First-principles data

Calculations on chalcocyanite (cupric sulfate) with rVV10 yield an E_form of -1.11 eV/atom. Experiment gives it a formation enthalpy of -1.3298 eV/atom (298 K, anhydrous crystalline). With AM05, we obtain for B2 rhodium aluminide (No. 221) an E_form of -1.08 eV/atom. In the lab, it shows a formation enthalpy of -212.7 kJ/mol, or -1.102 eV/atom (powder, direct synthesis calorimetry).